Compound; Symmetry; System; Method; Remark; Highest Γ-point phonon frequency [cm⁻¹]; measured
La2GaZn2Ge; P-6m2, no. 187; -; PET-OMat-S (machine-learned potential); without LO-TO splitting; 223; -
BaTiNb2O8; P-3m1, no. 164; -1.5% uniaxial strain along [11-20]; PBEsol; without LO-TO splitting; 952; -
AuAl4Si; P4/mmm; -; PET-OMat-S (machine-learned potential); without LO-TO splitting; 327; -
NbCrN; P4/nmm; +1% uniaxial strain along [001]; r2SCAN; without LO-TO splitting; 569; -
skippenite (Bi2Se2Te); -; at 1.5 GPa; rev-vdW-DF2; without LO-TO splitting; 168; Bi2Se2Te (rhombohedral tetradymite-type, R-3m) at ambient pressure: highest zone-centre phonon 159 cm⁻¹ (300 K, polarised micro-Raman)
Cu2SiS2Te; Imm2, no. 44; at 4 GPa; PBEsol; without LO-TO splitting; 536; -
Pb2SeTe; Pmm2; +1.6% uniaxial strain along [010]; HISS; without LO-TO splitting; 98; -
RbCdAs; P4/nmm, no. 129; -; PBEsol; without LO-TO splitting; 171; -
Hf2SSe2Te; P3m1, no. 156; on the lattice of Ge2SSe2Te; r2SCAN+rVV10; without LO-TO splitting; 333; -
TiZrSb; I4mm, no. 107; -; PBEsol; without LO-TO splitting; 216; -
Zr3NiN; Cmcm, no. 63; -; r2SCAN; without LO-TO splitting; 488; -
Hf4CN3; Amm2, no. 38; -; PBEsol; without LO-TO splitting; 635; -
Mn3Pb; P63/mmc, no. 194; -; HSE12s; without LO-TO splitting; 182; -
W2GaC; R3m; +2.4% biaxial strain in the (0001) plane, other dimensions held; PBEsol; without LO-TO splitting; 627; -
ScZrIn; I4mm, no. 107; -; PBEsol; without LO-TO splitting; 225; -
SnHfO4; Pmn21; -; PBEsol; without LO-TO splitting; 769; -
MgCdTeS; Pm; +5.4% shear strain between [001] and [010]; PET-MAD-S 1.6 (machine-learned potential); without LO-TO splitting; 334; -
Na2PtI6; R-3, no. 148; -3% uniaxial strain along [11-20]; PET-OMat-S+D3(BJ) (machine-learned potential); without LO-TO splitting; 175; -
Mg6AlSn; P4/mmm; -; PET-OMat-S (machine-learned potential); without LO-TO splitting; 245; -
delafossite CuInO2; -; +2.4% shear strain between [0001] and [1-100]; WC; without LO-TO splitting; 652; unstrained CuInO2 (3-layer polytype, R-3m): highest zone-centre phonon 678 cm⁻¹ (powder, Raman)
1T-TaSe2; -; -; rVV10; without LO-TO splitting; 250; -
Ta2MoN3; R32; +1% uniaxial strain along [0001]; PET-MAD-S 1.6 (machine-learned potential); without LO-TO splitting; 520; -
A-type Y2O3; P-3m1, no. 164; -; PBEsol; without LO-TO splitting; 504; Y2O3 (Ia-3): highest zone-centre phonon 592 cm⁻¹ (powder, Raman)
Fe3PdN; Pm-3m; -; PBEsol; without LO-TO splitting; 643; -